First-principles data

Crystal, Space group, System, Method, Remark, Result, lab value
MgHg3Ge2Se8, C2, -, GGA-PBE, -, ρ 5.960 g/cm³; avg. NN distance r_NN 2.492 Å; a 8.228 Å; unit cell dimension b 11.54 Å; unit-cell edge length c 8.232 Å; cell angle beta (conventional cell) 90.00 degrees, -
(001) NbHf2N3 surface, "Immm, No. 71", 14.2 Å thick, PET-OMat-S (machine-learned potential), -, surface energy γ 2.27 J m⁻², -
titanium(IV) oxide, "P6222, No. 180", "aluminum dopant on a titanium site, on 1 of 9 sublattice sites", PET-OMat-S (machine-learned potential), -, substitution energy E_sub 2.40 eV, -
Mn2FeSSe2, P3m1, "neutral Mn-on-S antisite, 24-atom cell, from the pure elements", GGA-PBEsol, -, E_f 1.71 eV, -
indium monoarsenide, -, "(110)-oriented slab, approx. thickness 9 Å, N instead of the outermost As", GGA-PBEsol, -, EA 4.69 eV, -
IrO2, P42/mnm, "F substituting for O, 1 in 16", GGA-PBE, -, substitution energy E_sub 0.35 eV, -
TaSi5C6, "P3m1, No. 156", "nitrogen dopant on a carbon site (site 3 of 6), on 1 of 24 sublattice sites", GGA-PBE, -, DOS within ~0.4 eV of E_F 0.205 states/eV per atom, -
MoWTaP3, "Amm2, No. 38", -, WC, doubtful: it includes the strain energy of another functional's geometry, formation energy from the elements -0.73 eV/atom, -
(11-20) Al2CTe surface, "R3m, No. 160", 5.4 Å thick, GGA-PBEsol, -, surface energy γ 0.81 J m⁻², -
(100) Al4GaP5 surface, "Imm2, No. 44", 5.8 Å thick, r²SCAN, -, ionisation energy 5.74 eV, -
cobalt metal, "Fm-3m, No. 225", -, GGA-PBEsol, -, DOS within ~0.4 eV of E_F 1.148 states/eV per atom; DOS spin polarization near E_F -60.81 %; largest atomic spin magnetic moment 1.612 Bohr magnetons, "Co (cubic close-packed (fcc), nanocrystalline, Fm-3m): ordered moment 1.8 μB (film, 21.6 nm, for Co, 300 K, SQUID magnetometry)"
(001) CoFe4 surface, "I4/mmm, No. 139", 7.0 Å thick, GGA-PBEsol, -, E_vac − E_F 3.98 eV, -
MoNbTi2N4, "P-3m1, No. 164", "antimony dopant on a molybdenum site, on 1 of 4 sublattice sites", GGA-PBE, doubtful: it includes the strain energy of another functional's geometry, substitution energy E_sub 5.19 eV, -
LaCsNF, "R3m, No. 160", -, RPBE, without LO-TO splitting, top zone-centre optical mode 398 cm^-1, -
(010) germanium(IV) selenide surface, "Fdd2, No. 43", 21.3 Å thick, LDA, -, ionisation energy 5.95 eV, -
(001) cubic potassium tetrahydridoborate surface, "F-43m, No. 216", 10.0 Å thick, GGA-PBE, -, ionisation energy 6.68 eV, -